Computed values

Within r²SCAN, Lu2ZrO5 (space group P1, No. 1) is found to have an enthalpy of formation of -3.80 eV atom⁻¹.
Y3CBi(100) (space group Pm-3m, No. 221) (slab: large) was studied in r²SCAN, where its r2SCAN-calculated hydrogen adsorption energy ΔE_H equals -0.86 eV.
Within r²SCAN, Ta18IrGe11 (space group C2, No. 5) (spin polarization neglected) is found to have an enthalpy of formation of -0.35 eV atom⁻¹.
GdSeI (space group Pmmn, No. 59) was studied in an estimate of Ce³⁺'s light (PBEsol ΔSCF and a learned potential's force constants), where its estimated Stokes shift of the Ce³⁺ emission equals 0.26 eV and its estimated FWHM of each of the two Ce³⁺ emission bands at 300 K equals 197 meV.
Ag4HgGe2S7 (space group Cc, No. 9) was studied in HSE, where its theoretical min. direct gap equals 1.73 eV.
ZnInAlSe4 (space group I-4, No. 82) was studied in r2SCAN+rVV10, where its B_0 equals 42 GPa.
Within r2SCAN+rVV10, Cu2HgIn2S5(100) (space group Cm, No. 8) is found to have a surface energy γ of 0.66 J m-2.
inverse perovskite Yb3PbO was studied in r²SCAN, where its B_0 equals 66 GPa.
As measured, YAl2 (Fd-3m) has a band gap of 0 eV (a metal, no gap). Within r²SCAN, YAl2 (space group Fd-3m, No. 227) is found to have a theoretical E_g of 0.00 eV.
Ba6Hf5S16 (space group I4/mmm, No. 139) was studied in HSE, where its theoretical min. direct gap equals 1.75 eV.
Bi2GeO5 (space group Cmc21) was studied in the study of doping limits (r2SCAN, against HSE06's band edges), where its upper limit of the Fermi level under n-type doping, measured down from the CBM equals 0.67 eV.
Within r²SCAN, Sr2La8GeSi5O26 (space group P1) is found to have a volume per atom of 14.2 Å³/atom.
Cs2CrH5 (space group P4/mmm, No. 123) was studied in r2SCAN+rVV10, where its G-modulus equals 13 GPa and its E equals 32 GPa.
YSc24In7S48 (space group R3) was studied in r2SCANh, where its volume per atom equals 21.5 Å³/atom.
Experimentally, TiFeCoSi (F-43m) has a saturation moment per atom of 0.3108 μB (magnetometry). TiFeCoSi (space group F-43m, No. 216) was studied in r²SCAN, where its highest magnetic moment on any atom equals 1.18 μ_B, its volume magnetization μ_0M equals 0.00 T, its Fermi-level spin polarization magnitude equals 0.00 % and its E(lowest non-FM order) − E(FM) equals -32 meV per magnetic atom.
NaLuTi2O6 (space group Pmn2_1, No. 31) was studied in r²SCAN, where its B_0 equals 179 GPa.
Pb2SeBr2 (space group P-3m1, No. 164) was studied in r2SCAN+rVV10, where its G-modulus equals 11 GPa and its E equals 29 GPa.
Experiment gives Mg2C3 (C2/m) a density of 2.58 g/cm³ (β, monoclinic). Within r²SCAN, Mg2C3 (space group C2/m) is found to have a density ρ of 2.59 g/cm3, a formation energy ΔE_cp relative to the most competing phases of 112 meV per atom and a cohesive energy per atom of 5.14 eV atom⁻¹.
Within r²SCAN, ZrAuAl2 (space group P4/mmm, No. 123) is found to have a B_0 of 128 GPa.
Within HSE06, as a correction to r2SCAN+rVV10, YZnAsO(102) (space group P4/nmm, No. 129) is found to have an ionization energy (HSE06) of 4.39 eV and a HSE06 electron affinity of 2.55 eV.
Ag2CdGeTe4(110) (space group I-4, No. 82) was studied in r²SCAN (remark: on (110), next to Ag, Cd and Te), where its dissociative chemisorption energy of H2 with fragments on neighbouring sites at the r²SCAN level equals 0.39 eV.
A neutral missing Te atom (VTe) in Ge3TeSe2 (space group P3m1, No. 156) was studied in r2SCAN+rVV10, where its vacancy-induced change in total magnetic moment equals 0.00 μ_B.
Within r²SCAN, LaBO3 (space group Pnma) is found to have a B_0 of 113 GPa.
In the lab, Al4SiC4 (P63mc) shows a smallest direct gap of 3.2 eV (hexagonal wurtzite-type Al4SiC4, phase modulated spectroscopic ellipsometry). Within evGW0 from r2SCAN, hexagonal Al4SiC4 is found to have an E_g^dir (evGW₀) of 3.00 eV.
TaRh (space group P4/mmm, No. 123) was studied in r²SCAN, where its volume per atom equals 15.6 Å³/atom.
Within r2SCAN+D4, SbTe2Se6 (space group C2/m, No. 12) is found to have a B_0 of 29 GPa.
InHf6N3(201) (space group P2_1/m, No. 11) was studied in GGA-PBEsol, where its E_vac − E_F equals 4.08 eV.
Within HSE06, as a correction to r2SCAN+rVV10, Cd4MnTe5(210) (space group I-4, No. 82) is found to have an ionization energy (HSE06) of 5.84 eV and an EA (HSE06, most stable surface) of 3.91 eV.
In experiments on Sr9Cu2Zn4O14 (C2/m), the volume is 15.44 Å³/atom (diffraction). Sr9Cu2Zn4O14 (space group C2/m, No. 12) was studied in HSE, where its volume per atom equals 15.4 Å³/atom.
The (1-11) surface of MnGa7Si8O28 (space group P1) was studied in r²SCAN, where its surface energy γ equals 1.04 J m-2.
Within r2SCAN, against HSE06's band edges, Si-site Te (TeSi) in 4H-SiC (space group P6_3mc, No. 186) is found to have a donor ionisation energy (E_C − E_D) of 0.61 eV and a deepest defect level measured from the nearest band edge of 0.83 eV.
tetragonal NaGdW2O8 (space group I-4, No. 82) was studied in r2SCAN+U+rVV10, where its density ρ equals 7.38 g/cm3 and its formation energy ΔE_cp relative to the most competing phases equals -33 meV per atom.